HSE06 run on alpha-Al2O3 (space group R-3c), Mn substitutional on Al (MnAl), on 1 of 16 sublattice sites (remark: doubtful) finished: calculated largest spacing between adjacent energy levels near the Fermi level = 2.857 eV [observed: undoped Al2O3 (R-3c): band gap = 9.0 eV]
HSE06+D3(BJ) run on orthorhombic SiSe2 (space group Ibam), Mn substitutional on Si (MnSi), on 1 of 12 sublattice sites finished: calculated largest spacing between adjacent energy levels near the Fermi level = 1.384 eV, calculated HOMO-LUMO energy gap ΔE_HL = 0.763 eV, total magnetization of the cell = 3 μ_B, maximum spin magnetic moment on a single atom = 3.738 μ_B [observed: undoped SiSe2 (phase not stated): band gap = 2.4 eV]